r2SCAN+SOC predicts that the point defect Vac_Rh^× in MgY2Rh (No. 123) (supercell size: 32 atoms) has an average DOS within approximately ±0.4 eV of the Fermi level of 0.701 states/eV per atom.
PBEsol gives Co11Pb5 (No. 221) a G_Hill of 25.64 GPa, a polycrystalline Young's modulus (Hill) of 72.28 GPa, a C11 of 163.2 GPa, a C12 of 118.4 GPa, a C44 of 28.06 GPa and a max. Γ phonon freq. (computed cell) of 239.3 cm-1.
BLYP predicts that the point defect Hg_Ga (4-fold site) in Ca2TaIr4Ga3 (No. 21) (site fraction 1/9) (remark: doubtful: it includes the strain energy of another functional's geometry) has a ΔE_sub of 1.5 eV.
HSE12 gives a (100) slab of SrMgAu5 (No. 119) (14.3 Å slab) an average DOS within approximately ±0.2 eV of the Fermi level of 0.205 states/eV per atom.
DD-PBE0 gives the point defect Ca_Zn in zinc cyanamide (No. 5) (site fraction 1/8) a calculated width of the largest electronic gap close to E_F of 5.662 eV and a calculated HOMO-LUMO energy gap ΔE_HL of 5.662 eV. Measurements on undoped ZnCN2 (I-42d) find a band gap of 4.32 eV (indirect gap).
r2SCAN gives the point defect Zn_i^× in Ti3Ir2Zn3 (No. 189) (supercell size: 24 atoms) a maximum atomic displacement in the host lattice of 0.258 Å.
PBEsol gives N substituting for O in Ba2HfFeO6 (Fm-3m) (1 in 18) a cell parameter a of 7.977 Å, an avg. dopant–NN distance (2 neighbors) of 1.964 Å and a ΔV_atom/V_atom of 0.544 %.
PBEsol gives the point defect Ga_Mg^× (next to 8 Au) in Mg5Au6Ga (No. 12) (24-atom cell, chemical potentials of the pure elements) a defect formation energy of 1.0 eV.
PBEsol predicts that a neutral Co vacancy (site 2 of 4) in Co7Ge4 (P-6m2) (33-atom cell, Co-rich) has a defect formation energy of 0.8 eV.
mBEEF gives the point defect W_Cu in delafossite LaCuO2 (site fraction 1/8) (remark: doubtful: it includes the strain energy of another functional's geometry) a ΔE_sub of 3.8 eV.
r2SCAN gives a (10-10) slab of Sc3NiGa3Ge2 (No. 189) (17.2 Å slab) an average nearest-neighbor distance ⟨d_NN⟩ of 2.575 Å, a slab thickness between the outermost nuclei of 15.77 Å and a minimum interatomic distance of 2.441 Å.
PET-OMat-S+D3(BJ) (machine-learned potential) predicts that the point defect P_As in chalcopyrite cadmium germanium arsenide (site fraction 1/16) has a ΔE_sub of -0.1 eV.
vdW-DF-cx gives the point defect Sr_Hf in orthorhombic-II hafnium oxide (site fraction 1/16) (remark: doubtful: it includes the strain energy of another functional's geometry) a ΔE_sub of 7.0 eV.
PBEsol gives La5CoSn (No. 123) an average DOS within approximately ±0.4 eV of the Fermi level of 1.185 states/eV per atom.
vdW-DF-cx gives a neutral Te-on-Nb antisite in 2H-NbTe2 (P63/mmc) (24-atom cell) an average DOS within approximately ±0.4 eV of the Fermi level of 0.647 states/eV per atom.
PBEsol predicts that Sr2TaO4 (No. 139) has a wavenumber of the lowest-lying optical phonon at the Brillouin zone centre (negative if imaginary) of 89.51 cm-1.